DFT results

GaAl₅P₃As₃ (P3m1)
functional: PET-OMat-S (machine-learned potential)
lowest zone-center optical phonon frequency (negative if imaginary): 48.25 1/cm

Ga₂AlBN₄ (Cm), at 1.5 GPa
functional: DFT-HSE06
theoretical minimum direct band gap: 3.079 eV

PtCu3Al8 (C222)
functional: rSCAN
mean density of states in a window of roughly ±0.4 eV centred on E_F: 0.350 states/eV per atom

GaNbS₂Se₂ (P3m1)
functional: PBE+D3(BJ)
theoretical bandgap energy: 0.00 eV

Au₃Cd (Pm-3m), at 3 GPa
functional: PET-OMAD-S (machine-learned potential)
remark: without LO-TO splitting
highest Γ-point phonon frequency: 155 1/cm

FeCoNi (I4mm), +2% biaxial strain in the (100) plane
functional: SevenNet-0 (machine-learned potential)
strain energy: 4.088 meV atom⁻¹
average in-plane stress (tensile positive): 2.991 GPa

CaTiO₂Te (P4/mmm)
functional: DFT-PBE
theoretical density: 4.488 g/cc
average nearest-neighbor distance ⟨d_NN⟩: 2.344 Å
a-axis lattice constant: 4.035 Å
c: 5.625 Å
mean bond length between the Te site and its 6 nearest neighbours: 2.840 Å

HfSiC2 (P3m1)
functional: PET-MAD-S 1.6 (machine-learned potential)
formation energy per atom: -0.22 eV per atom

L12 Fe₃Ga
functional: DFT-PBE
mean density of states in a window of roughly ±0.2 eV centred on E_F: 0.432 states/eV per atom
mean carrier speed at the Fermi energy: 2.868 10⁵ m/s
spin polarisation in the vicinity of the Fermi level: -35.02 %
largest single-site spin moment (m_max): 2.365 μB
experiment: Fe3Ga (Fm-3m): ordered moment 2.18 μB (for Fe, 298 K, site D)

Ca2TiSiO6 (Fm-3m), +1.5% biaxial strain in the (001) plane
functional: DFT-PBEsol
volume per atom: 10.3 Å³ per atom
experiment: unstrained Ca2TiSiO6 (Fm-3m): volume 10.17 Å³/atom (diffraction)

TaW (Pm-3m)
functional: DFT-PBEsol
remark: doubtful: it includes the strain energy of another functional's geometry
formation energy per atom: -0.09 eV per atom

Y₂PdZnSn₄ (P4/mmm)
functional: PET-OMat-S (machine-learned potential)
bulk modulus B_0: 65 GPa

La₂YAlO₆ (C2/m), on the lattice of La2ScAlO6
functional: DFT-r2SCAN
electron band mass: 1.01 m₀

ruthenium metal, at 6 GPa
functional: WC
volume per atom: 13.2 Å³ per atom
experiment: Ru (P63/mmc) at ambient pressure: volume 13.55 Å³/atom (diffraction)

ZnGaAlSe₄ (I-4)
functional: PBEsol+D3
volume per atom: 22.8 Å³ per atom

yttrium orthoaluminate (R32), +2% biaxial strain in the (0001) plane
functional: DFT-r2SCAN
(0001) out-of-plane strain: -2.009 %

copper(I) aluminate (P4/mmm)
functional: MACE-MPA-0 (machine-learned potential)
remark: doubtful: it includes the strain energy of another functional's geometry
formation energy per atom: -1.43 eV per atom

CsCl-type titanium aluminide
functional: MACE-MPA-0 (machine-learned potential)
volume per atom: 16.4 Å³ per atom

Ga₂SeS (P-6m2)
functional: DFT-r2SCAN
theoretical bandgap energy: 1.51 eV

Hf₃TiS₈ (P2/m)
functional: DFT (LDA)
remark: doubtful: it includes the strain energy of another functional's geometry
formation energy per atom: -1.62 eV per atom

Au₄VO₄ (I-42m), +3% uniaxial strain along [001]
functional: DFT (LDA)
mean density of states in a window of roughly ±0.2 eV centred on E_F: 0.380 states/eV per atom

B2 RuTa (Pm-3m)
functional: DFT-r2SCAN
mean density of states in a window of roughly ±0.2 eV centred on E_F: 1.455 states/eV per atom
mean carrier speed at the Fermi energy: 3.451 10⁵ m/s

MnNi₂CoB₂ (Cm)
functional: DFT-PBEsol
volume per atom: 8.6 Å³ per atom

double perovskite Cs2AgSbCl6 (Fm-3m)
functional: SevenNet-0 (machine-learned potential)
formation energy per atom: -1.38 eV per atom